Al4PAsSb2 in Cm, no. 8, +2% biaxial strain in the (100) plane by PBEsol (remark: without LO-TO splitting) -> highest optical phonon frequency at Γ 401 cm^-1
MoSSe in P-3m1, no. 164, at 2 GPa by rev-vdW-DF2 -> calculated bandgap 0.00 eV [experiment: MoSSe (P3m1): optical gap = 1.78 eV (film, 1 layer, 0 K, photoluminescence of the neutral exciton)]
WMoS4 in P-6m2 by LDA (remark: without LO-TO splitting) -> highest optical phonon frequency at Γ 472 cm^-1
Li4Br3Cl in Pm-3m by PBEsol -> cell volume per atom 19.0 Å^3/atom
CoPdSi2 in Pmn21 by MACE-MPA-0 (machine-learned potential) -> heat of formation -0.50 eV/atom
Ta2W2C3N in Fmm2 by PW91 (remark: doubtful: it includes the strain energy of another functional's geometry) -> heat of formation -0.41 eV/atom
CuInPCl in P2/m, no. 10, at 3 GPa by PBEsol -> a 6.365 Å, b-axis length 3.798 Å, lattice constant c 9.139 Å, density 5.555 g/cm3, mean nearest-neighbour (NN) spacing 2.422 Å
La2ZnGe3Si3 in Amm2, no. 38 by PBEsol -> density 5.790 g/cm3, mean nearest-neighbour (NN) spacing 2.560 Å, a 4.197 Å, b-axis length 4.047 Å, lattice constant c 21.80 Å, average nearest-neighbor distance at the 5-coordinate Zn site 2.475 Å
Sr2ZrHfO6 in P4/mbm, no. 127 by PBEsol -> cell volume per atom 13.6 Å^3/atom
Zn6GaAl3O12 in Cm, +1% biaxial strain in the (001) plane by r2SCAN -> effective mass of electrons 0.29 m_0
33R-silicon carbide by PET-OMat-S (machine-learned potential) -> heat of formation -0.26 eV/atom [experiment: SiC (phase not stated): formation enthalpy = -65.3 kJ/mol (298 K, marked uncertain)]
Mn2BiSb2O7 in Cmc2_1, no. 36 by PBE+U -> a 20.58 Å, b-axis length 5.737 Å, lattice constant c 5.626 Å
InSn in P6_3/mmc, no. 194, +1% biaxial strain in the (11-20) plane, other dimensions held by PBEsol (remark: doubtful) -> average DOS within approximately ±0.2 eV of the Fermi level 0.556 states/eV per atom, average Fermi velocity 10.73 10⁵ m/s
KCaCO3F in P-6m2, no. 187 by PBEsol -> a 5.077 Å, lattice constant c 4.443 Å, density 2.648 g/cm3, mean nearest-neighbour (NN) spacing 1.768 Å, minimum first-shell distance around O 1.293 Å, distance from oxygen to the furthest atom in its first coordination sphere 1.293 Å [experiment: a = 5.097, c = 4.455 Å]
Sn2Si3 in Imm2, no. 44, +0.75% shear strain between [100] and [001] by r2SCAN -> average DOS within approximately ±0.2 eV of the Fermi level 0.051 states/eV per atom
InGaAlN3 in Cmc21, +0.5% biaxial strain in the (010) plane by PBEsol -> distance from indium to the furthest atom in its first coordination sphere 2.166 Å, relative change in the (010) interplanar spacing -0.362 %
TiVCo2 in Pmm2, no. 25 by revPBE -> average DOS within approximately ±0.2 eV of the Fermi level 1.238 states/eV per atom, average Fermi velocity 2.314 10⁵ m/s
BaRbFe4As4 in Cmmm, no spin by PBE -> N(E_F) 0.864 states/eV per atom, ΔE relative to the FM-initialized calculation 4.49 meV per Fe atom
TiP-type molybdenum monocarbide by PET-OMat-S (machine-learned potential) -> cell volume per atom 10.4 Å^3/atom
sodium tungstate (Na2WO4) in Fd-3m, no. 227, at 5 GPa by PBEsol -> calculated lowest direct band-gap energy E_dir 4.964 eV
CuP2SbSe6 in P-31c, +1.6% biaxial strain in the (11-20) plane, other dimensions held by PET-OMat-S+D3(BJ) (machine-learned potential) -> strain energy per atom -5.888 meV/atom, half-trace of the in-plane stress tensor (compression negative) 0.315 GPa
magnesite (MgCO3) in R-3c, +2% biaxial strain in the (0001) plane by optB88-vdW -> cell volume per atom 9.7 Å^3/atom [experiment: unstrained MgCO3 (R-3c): volume = 9.29 Å³/atom (diffraction)]
CsMgF3 in Pm-3m, +2.4% biaxial strain in the (001) plane, other dimensions held by PBEsol -> softest optical mode frequency at q = 0 (negative if unstable) 136.7 cm^-1, one-third of the trace of the high-frequency dielectric tensor 2.449, long-wavelength index of refraction (isotropic average) 1.565, birefringence Δn (n_e − n_o) 0.000
GeSb2S4, nanosheet by r2SCAN (remark: doubtful) -> E_vac − E_CBM 5.85 eV